{"formula": "orthorhombic B₅N₄P", "sg": "Imm2, orthorhombic", "xc": "HISS+SOC", "calculated bandgap [eV]": 1.9}
{"formula": "Cs3PS3", "sg": "R3m", "xc": "evGW0@r2SCAN", "calculated bandgap [eV]": 4.2}
{"formula": "monoclinic TaNb₃As₂P₂", "sg": "Cm, monoclinic", "xc": "r2SCAN meta-GGA", "calculated bandgap [eV]": 0.0}
{"formula": "MgCd3S2Se2", "sg": "R3m", "case": "at 6 GPa", "xc": "r2SCAN+D3(BJ)-ATM", "calculated bandgap [eV]": 1.5}
{"formula": "Nb3MoS5Se3", "sg": "P3m1", "xc": "HSE06+D3(BJ)", "calculated bandgap [eV]": 0.0}
{"formula": "rhombohedral Pb₃SnS₄", "sg": "R-3m, rhombohedral", "case": "at 6 GPa", "xc": "r2SCAN meta-GGA", "calculated bandgap [eV]": 0.0}
{"formula": "MgBeSe2", "sg": "P-4m2", "xc": "evGW0@PBEsol", "calculated bandgap [eV]": 4.0}
{"formula": "ZrCuPdAl", "sg": "F-43m", "xc": "HSE03", "calculated bandgap [eV]": 0.0}
{"formula": "hexagonal Li₂Ba₂PAs", "sg": "P-6m2, hexagonal", "xc": "B1WC", "calculated bandgap [eV]": 1.7}
{"formula": "TlBiSTe", "sg": "R3m", "xc": "DD-RSH-CAM", "calculated bandgap [eV]": 0.9}
{"formula": "tetragonal Rb₂TiCl₄Br₂", "sg": "I4/mmm, tetragonal", "case": "biaxially strained by +1.6% in the (001) plane", "xc": "MS0", "calculated bandgap [eV]": 2.4}
{"formula": "WMoTiC3", "sg": "P-6", "xc": "BLYP", "calculated bandgap [eV]": 0.0}
{"formula": "orthorhombic VW₂CN₂", "sg": "Amm2, orthorhombic", "xc": "r2SCAN meta-GGA", "calculated bandgap [eV]": 0.0}
{"formula": "Ta2VGe6", "sg": "C222", "xc": "r2SCAN+rVV10", "calculated bandgap [eV]": 0.0}
{"formula": "SnO", "sg": "Pmn21", "case": "+1.2% shear strain between [100] and [001]", "xc": "HSE06 hybrid DFT", "calculated bandgap [eV]": 2.1, "experiment": "unstrained SnO (P4/nmm): band gap = 0.7 eV (indirect, optical absorption)"}
{"formula": "tetragonal Sr₂CuInO₃Se", "sg": "P4/nmm, tetragonal", "xc": "DFT (PBEsol)", "calculated bandgap [eV]": 0.4, "experiment": "band gap = 1.88 eV (powder, diffuse reflectance)"}